DFT (LDA) gives gallium monosulfide (space group R-3m) a calculated smallest direct gap of 1.426 eV. Experimentally, GaS (3-layer polytype, R-3m) has a band gap of 2.55 eV (film, room-temperature photoluminescence).
GLLB-SC predicts that TiO2 (space group Fd-3m) (at 1.5 GPa) has a calculated smallest direct gap of 5.716 eV. Experimentally, TiO2 (anatase, I41/amd) at ambient pressure has a smallest direct gap of 3.98 eV (experiment quoted from earlier work).